At the r²SCAN level, the titanium iridium niobium oxide TiIr<sub>2</sub>NbO<sub>8</sub> in Cmmm, orthorhombic shows a length of lattice vector a of 6.504 angstrom, a b of 6.523 angstrom and a lattice constant c of 6.233 angstrom. According to SCAN, ordered Ga<sub>0.5</sub>Al<sub>0.5</sub>N in P3m1, trigonal has a theoretical largest E<sub>g</sub> near the Fermi energy of 3.355 eV and a theoretical HOMO-LUMO energy gap ΔE<sub>HL</sub> of 3.355 eV. According to LDA, the lithium aluminum tantalum oxide Li<sub>4</sub>AlTaO<sub>6</sub> in Amm2, orthorhombic has a theoretical direct band gap of 3.548 eV. According to LDA, ordered Ge<sub>0.5</sub>Sn<sub>2.5</sub>N<sub>4</sub> in F-43m, cubic has a theoretical largest E<sub>g</sub> near the Fermi energy of 0.603 eV and a theoretical HOMO-LUMO energy gap ΔE<sub>HL</sub> of 0.603 eV. At the LDA level, rock-salt titanium carbide(001) surface (13.0-Å-thick slab) (remark: doubtful: it includes the strain energy of another functional's geometry) shows a surface energy per unit area of 2.17 J m-2. In experiments on TiC (Fm-3m), the mean surface energy is 1.19 J/m² (face). According to GGA-PBE, ordered In<sub>0.5</sub>Ga<sub>0.5</sub>N in R3m, rhombohedral has a length of lattice vector a of 3.393 angstrom and a lattice constant c of 33.49 angstrom. At the GGA-PBE level, Au1 P1 S4(100) surface in I-4, tetragonal (6.6-Å-thick slab) shows a theoretical band gap E<sub>g</sub> of 1.08 eV. At the LDA level, a sheet of 3R-WS2 in R3m (2 layers) (remark: doubtful) shows a VBM depth below vacuum of 5.12 eV. When WS2 (R3m) is measured, the ionisation energy is 5.74 eV (film, 1 layer).